DFT results

Within r2SCAN+rVV10, Ra2IBrF2 (P4mm) is found to have a heat of formation of -3.28 eV atom⁻¹. RaSb₂Cl₁₂ (P1) was studied in r2SCAN+rVV10, where its zz component of the Ra electric-field-gradient tensor in its principal axis system equals 4.64 ×10²¹ V/m² and its asymmetry parameter of the electric field gradient at Ra equals 0.37. Sn₂La₆C (Fm-3m) was studied in r²SCAN, where its total magnetic moment per atom equals 0.00 μ_B/atom. In₃IrMg₄ (P4/mmm) was studied in r²SCAN, where its iridium 5d density of states at the Fermi energy per eV per iridium atom equals 0.37, its indium 5s density of states at the Fermi energy per eV per indium atom equals 0.096 and its indium 5p density of states at the Fermi energy per eV per indium atom equals 0.43. Within r²SCAN, RhMgKF₆ (Imma) is found to have an average Bader charge of K of 0.94 e, an average Bader charge of Mg of 1.79 e, an average Bader charge of Rh of 1.68 e and an average Bader charge of F of -0.74 e. Within r²SCAN, Bi₂PtRuZr₂ (I-42d) is found to have an average volume per atom of 22.4 Å³ per atom. Within r2SCAN+rVV10, PtRhSb₆ (C2/m) is found to have a bare plasma frequency ωpl of 2.39 eV, an RMS Fermi velocity of 3.22 ×10⁵ m/s, a figure of merit ρ0λ of 30.8 ×10⁻¹⁶ Ω m², a minimum unscreened plasma frequency of 2.17 eV, a maximum plasma energy ħω_p of 2.60 eV and a ρ × λ (best axis) of 26.6 ×10⁻¹⁶ Ω m². NiYSb (P6₃/mmc) was studied in HSE, where its calculated bandgap energy equals 0.00 eV. TaTi₂B₄ (Immm) was studied in r²SCAN, where its ρλ product along the least favorable axis equals 18.0 ×10⁻¹⁶ Ω m². Within r²SCAN, In₂Zn₉Y (R-3m) is found to have an ε2 at 3 eV excluding the intraband (Drude) term of 15 and an ε2 at 5 eV excluding the intraband (Drude) term of 2.8. Within r²SCAN, BiK₃F₆ (P2₁/c) is found to have a number of electrons in occupied 2p states per F atom of 5.7 and a DOS-weighted average of E − E_VBM over occupied F 2p states of -2.45 eV. Within r²SCAN, Ti3AlB4 (Pmmm) is found to have a bare plasma frequency ωpl of 3.20 eV, an RMS Fermi velocity of 3.43 ×10⁵ m/s, a figure of merit ρ0λ of 18.1 ×10⁻¹⁶ Ω m², a minimum unscreened plasma frequency of 2.59 eV, a maximum plasma energy ħω_p of 3.66 eV and a ρ × λ (best axis) of 15.5 ×10⁻¹⁶ Ω m². Within HSE, Bi₂CeLi₃S₆ (C2/m) is found to have a calculated bandgap energy of 2.74 eV. Within r2SCAN+rVV10, YBa₂NaTe₄ (P2/m) is found to have a convex hull distance ΔE_hull of 67 meV/atom, an E_coh of 4.27 eV atom⁻¹, a calculated density of 5.09 g/cm³ and a formation energy per atom including spin-orbit coupling of -1.771 eV atom⁻¹. CrThSe3 (Pnma) was studied in r²SCAN, where its ⟨V_Bader⟩(Cr) equals 12.2 Å^3, its ⟨V_Bader⟩(Th) equals 21.4 Å^3 and its ⟨V_Bader⟩(Se) equals 28.5 Å^3. NiRbSbF₆ (P3) was studied in r2SCAN+U, where its number of electrons in occupied 5p states per Sb atom equals 1.1, its DOS-weighted average of E − E_VBM over occupied Sb 5p states equals -4.47 eV, its number of electrons in occupied 2p states per F atom equals 5.7 and its DOS-weighted average of E − E_VBM over occupied F 2p states equals -3.58 eV. Within r²SCAN, AgAc₂P₂O (C2/m) is found to have a number of electrons in occupied 6d states per Ac atom of 1.6, a DOS-weighted average of E − E_VBM over occupied Ac 6d states of -3.34 eV, a number of electrons in occupied 5f states per Ac atom of 0.5, a DOS-weighted average of E − E_VBM over occupied Ac 5f states of -3.09 eV, a number of electrons in occupied 4d states per Ag atom of 9.7 and a DOS-weighted average of E − E_VBM over occupied Ag 4d states of -5.19 eV. Within r²SCAN, InRuNiMg (F-43m) is found to have an average Bader charge of Mg of 1.59 e, an average Bader charge of Ni of -0.61 e, an average Bader charge of Ru of -1.20 e and an average Bader charge of In of 0.22 e. Within r²SCAN, TiVRu2 (Fm-3m) is found to have a reflectance at 450 nm of 64 %, a reflectance at 550 nm of 64 %, a reflectance at 633 nm of 61 % and a reflectance at 650 nm of 60 %. Within r²SCAN, Ho3Ni6Ga2 (Im-3m) is found to have a single-crystal elastic constant C11 of 172 GPa, a single-crystal elastic constant C12 of 85.0 GPa and a single-crystal elastic constant C44 of 72.6 GPa. Ti₂ZrScSb₂ (I4mm) was studied in r²SCAN, where its scandium 3d density of states at the Fermi energy per eV per scandium atom equals 0.43, its zirconium 4d density of states at the Fermi energy per eV per zirconium atom equals 0.78, its titanium 3d density of states at the Fermi energy per eV per titanium atom equals 0.64, its antimony 5s density of states at the Fermi energy per eV per antimony atom equals 0.003 and its antimony 5p density of states at the Fermi energy per eV per antimony atom equals 0.044. AlGaCr₄ (P4/mmm) was studied in r²SCAN, where its heat of formation equals -0.11 eV atom⁻¹. Within r2SCAN+rVV10, RuFeCa₂B₂ (P-4m2) is found to have a zz component of the Ca electric-field-gradient tensor in its principal axis system of -2.70 ×10²¹ V/m², an asymmetry parameter of the electric field gradient at Ca of 0.13, a modulus of the calcium nuclear quadrupole coupling e²Qq/h of 2.66 MHz, a highest NQR transition frequency for Ca of 0.570 MHz, a zz component of the Fe electric-field-gradient tensor in its principal axis system of 6.86 ×10²¹ V/m² and an asymmetry parameter of the electric field gradient at Fe of 0.00. Within r²SCAN, Rh₄LaBa (F-43m) is found to have a single-crystal elastic constant C11 of 164 GPa, a single-crystal elastic constant C12 of 107 GPa and a single-crystal elastic constant C44 of 45.1 GPa. Within r²SCAN, Pt₃Rh₂Ta₃ (Immm) is found to have a ⟨V_Bader⟩(Ta) of 13.0 Å^3, a ⟨V_Bader⟩(Rh) of 15.4 Å^3 and a ⟨V_Bader⟩(Pt) of 18.3 Å^3. GaAuSr₂N (P2₁/m) was studied in r²SCAN, where its density of electronic states at εF equals 0.60 per eV per atom. Within r2SCAN+U, AgCeFr₂I₆ (Fm-3m) is found to have a fully spin-polarised energy range at the top of the valence band of 0.27 eV and a spin splitting between the conduction band edges of 0.90 eV. Within r²SCAN, ScEr₃K₄O₈ (R-3m) is found to have a ΔE(VB1–VB2) of 0.00 eV. Fe₂Li₂Si₄O₁₁ (P-1) was studied in r2SCAN+U, where its heat of formation equals -2.68 eV atom⁻¹. Within r²SCAN, Pd₂BaAs₂ (P4/nmm) is found to have an average volume per atom of 21.1 Å³ per atom. Within r2SCAN+rVV10, C₄H₁₆Cl₂CuN₄O₈ (P-1) is found to have an average volume per atom of 8.8 Å³ per atom. When it is measured, the volume is 9.48 Å³/atom (293 K, diffraction). Within r²SCAN, GaZnPdRh (F-43m) is found to have a ⟨V_Bader⟩(Rh) of 16.7 Å^3, a ⟨V_Bader⟩(Pd) of 16.1 Å^3, a ⟨V_Bader⟩(Zn) of 10.6 Å^3 and a ⟨V_Bader⟩(Ga) of 11.4 Å^3.